DFT results

Calculations on Nb5WC3N3 in P3m1 with MS0 yield a mean atomic volume of 10.7 Å^3/atom.
Calculations on cubic MgScCu$_4$ in F$\bar{4}$3m with SevenNet-l3i5 (machine-learned potential) yield a mean atomic volume of 14.7 Å^3/atom.
Calculations on tetragonal AgPt in P4/nmm (2 + 2 superlattice) with PET-OMAD-S (machine-learned potential) yield a mean atomic volume of 15.7 Å^3/atom.
With DFT-PBEsol, we obtain for α-BiB$_3$O$_6$ a mean atomic volume of 11.6 Å^3/atom. In the lab, BiB3O6 (C2) shows a volume of 11.13 Å³/atom (diffraction).
Calculations on HfVB2 in Amm2 with PET-OMAD-S (machine-learned potential) yield a mean atomic volume of 10.8 Å^3/atom.
Calculations on TaW2 in Cmmm with DFT-r2SCAN yield a mean atomic volume of 16.5 Å^3/atom.
With DFT-r2SCAN, we obtain for monoclinic Cs$_5$K$_3$S$_2$Se$_2$ in Cm a mean atomic volume of 43.6 Å^3/atom.
Calculations on Ga in R-3m (at 3 GPa) with DFT (LDA) yield a mean atomic volume of 20.1 Å^3/atom. In experiments on Ga (Cmcm) at ambient pressure, the volume is 18.63 Å³/atom (220 K, diffraction).
With DFT (LDA), we obtain for Li2CdF6 in Fm-3m a mean atomic volume of 12.0 Å^3/atom.
With SevenNet-l3i5 (machine-learned potential), we obtain for orthorhombic BaCO$_3$ in Ama2 a mean atomic volume of 17.5 Å^3/atom. When BaCO3 (Pnma) is measured, the volume is 15.19 Å³/atom (diffraction).
Calculations on orthorhombic In$_2$Al$_2$N$_3$As in Pmm2 with DFT (LDA) yield a mean atomic volume of 15.0 Å^3/atom.
Calculations on Bi2Te2Se in Immm with DFT-PBEsol yield a mean atomic volume of 32.9 Å^3/atom.
Calculations on tetragonal Hg$_2$SnGeAs$_4$ in I$\bar{4}$2m with DFT-PBEsol yield a mean atomic volume of 26.7 Å^3/atom.
With PET-MAD-S 1.6 (machine-learned potential), we obtain for CdZn3STe3 in R3m a mean atomic volume of 27.6 Å^3/atom.
With DFT-r2SCAN, we obtain for tetragonal FrRbK$_2$OBr$_2$ in I4mm a mean atomic volume of 35.3 Å^3/atom.
With PET-OMat-S (machine-learned potential), we obtain for rhombohedral CsNa$_2$LaCl$_6$ in R3 a mean atomic volume of 32.4 Å^3/atom.